Calculated properties

At the r²SCAN level, Co3CdN in Pm-3m shows a site magnetic moment (max.) of 1.25 μ_B, a magnetic polarization J of 0.78 T, a magnitude of the spin polarization at the Fermi level of 49 % and an E(lowest non-FM order) − E(FM) of 46 meV per magnetic atom.

At the r²SCAN+U level, orthorhombic Nb4FeMnO12 in P21212 shows a site magnetic moment (max.) of 4.19 μ_B, a magnetic polarization J of 0.00 T and an E(lowest non-FM order) − E(FM) of -1 meV per magnetic atom.

According to r²SCAN+U, NiAlTeO6 in P1 has a site magnetic moment (max.) of 1.18 μ_B, a magnetic polarization J of 0.12 T and an E(lowest non-FM order) − E(FM) of 1 meV per magnetic atom.

According to r²SCAN, Th6Mn23-type Fe23Lu6 in Fm-3m has a site magnetic moment (max.) of 2.84 μ_B, a magnetic polarization J of 1.49 T, a magnitude of the spin polarization at the Fermi level of 9 % and an E(lowest non-FM order) − E(FM) of 58 meV per magnetic atom.

At the r²SCAN level, rhombohedral AlCr4 in R-3m shows a site magnetic moment (max.) of 2.48 μ_B, a magnetic polarization J of 0.00 T and an E(lowest non-FM order) − E(FM) of -300 meV per magnetic atom.

According to r²SCAN, orthorhombic CoMnSi has a site magnetic moment (max.) of 3.37 μ_B, a magnetic polarization J of 1.28 T, a magnitude of the spin polarization at the Fermi level of 10 % and an E(lowest non-FM order) − E(FM) of 77 meV per magnetic atom. Experiment gives CoMnSi (Pnma) an ordered moment of 2.2 μB (for Mn, roughly, in the non-collinear state).

According to r²SCAN, hexagonal GaNiTi in P-62m (remark: the magnetic order is undecided) has a site magnetic moment (max.) of 0.09 μ_B, a magnetic polarization J of 0.04 T, a magnitude of the spin polarization at the Fermi level of 32 % and an E(lowest non-FM order) − E(FM) of 0.0 meV per magnetic atom.

At the r²SCAN+U level, Mn5W(PO4)6 in P1 (remark: the magnetic order is undecided) shows a site magnetic moment (max.) of 4.28 μ_B, a magnetic polarization J of 0.33 T and an E(lowest non-FM order) − E(FM) of -1 meV per magnetic atom.

At the r²SCAN level, orthorhombic FeSb2 (iron diantimonide) in Pnnm shows a site magnetic moment (max.) of 2.03 μ_B, a magnetic polarization J of 0.00 T and a magnitude of the spin polarization at the Fermi level of 0.00 %.

At the r²SCAN level, Co13Pd3 in Amm2 shows a site magnetic moment (max.) of 2.03 μ_B, a magnetic polarization J of 1.57 T, a magnitude of the spin polarization at the Fermi level of 67 % and an E(lowest non-FM order) − E(FM) of 70.8 meV per magnetic atom.

At the r²SCAN+rVV10 level, orthorhombic AuLa4Te3 in Cmmm (remark: the magnetic order is undecided) shows a site magnetic moment (max.) of 0.06 μ_B, a magnetic polarization J of 0.03 T, a magnitude of the spin polarization at the Fermi level of 21 % and an E(lowest non-FM order) − E(FM) of 1 meV per magnetic atom.

At the r²SCAN level, orthorhombic CoFeP in Pnma shows a site magnetic moment (max.) of 2.15 μ_B, a magnetic polarization J of 0.776 T, a magnitude of the spin polarization at the Fermi level of 42 % and an E(lowest non-FM order) − E(FM) of 33 meV per magnetic atom.